DFT results

compound & space group & theory & remark & result & measured \\
\hline
Zr3TiGe4O12 & Pm & r2SCANh & - & optical permittivity ε_opt 4.70; frequency of the lowest-lying optic mode at the zone centre 81 cm-1; highest Γ-point phonon frequency including LO–TO splitting 789 cm-1 & - \\
In2AlN3 & P63mc & an optimally tuned hybrid (PBE-based, with a spin-orbit correction) & - & calculated energy difference ΔE_g between the smallest direct and fundamental band gaps using the optimally tuned (OT) hybrid 0.00 eV & - \\
HfSnO4 & P2/c & Kwant, on bands from HSE06 with spin-orbit coupling & or less & forward-bias peak tunneling current -6 log₁₀ of A/cm²; tunnelling current at a reverse bias of 0.3 V -6 log₁₀ of A/cm² & - \\
Ba2IrGa & R3m & Meep, on r2SCAN & - & WGP extinction ratio at 365 nm 16.4 dB; WGP transmittance at 365 nm 61 % & - \\
BaAl2O(BO3)2 & R32 & DFT-HSE06 & - & calculated smallest valence-to-conduction band separation at the same k-point 6.42 eV; crystallographic density D_x 3.02 g/cm3; energy relative to competing phases 2 meV per atom & optical gap = 6.19 eV \\
fcc Pr(111) slab & Fm-3m & r2SCAN+rVV10 & - & E_vac − E_F 3.27 eV & Pr (P63/mmc): work function = 2.7 eV (value at 0 K) \\
CaMg2P2 & P-3m1 & G0W0@r2SCAN & - & calculated smallest direct gap from G0W0 with spin-orbit coupling 3.65 eV; calculated minimum direct gap minus fundamental gap from G0W0 with spin-orbit coupling 1.03 eV & - \\
AgIn5Se8 & P-42m & DFT-r2SCAN & - & E_f -0.65 eV/atom & - \\
Mn3Co4Ge & I4/mmm & DFT-r2SCAN & - & modulus of rigidity 78 GPa; modulus of elasticity in tension 196 GPa & - \\
Ho2Hg3Pb3 & Pmmm & DFT-r2SCAN & - & modulus of rigidity 17 GPa; modulus of elasticity in tension 48 GPa & - \\
SnGe2O6 & C2/c & r2SCAN+rVV10 & - & crystallographic density D_x 5.09 g/cm3; energy relative to competing phases 109 meV per atom; atomisation energy per atom 5.00 eV/atom & - \\
orthorhombic ZnSiN2 & Pna21 & DFT-r2SCAN & - & lattice thermal conductivity along the most conductive direction at room temperature (BTE, r2SCAN) 60.26 W/(m·K) & - \\
MgBeSn2P4 & I-4 & r2SCAN's bands fitted to HSE06's (with spin-orbit coupling) & - & HSE06+SOC band gap of the bands used 1.87 eV & - \\
Pd5SnAs & P4/mmm & DFT-r2SCAN & - & E_f -0.48 eV/atom & - \\
garnet-type Ca3Tm2Ge3O12 & - & DFT-r2SCAN & 4f levels left out & calculated smallest valence-to-conduction band separation at the same k-point 4.12 eV & - \\
ScHf2Sn & Cmcm & linear response in r2SCAN & - & electron-phonon interaction constant λ 0.34 & - \\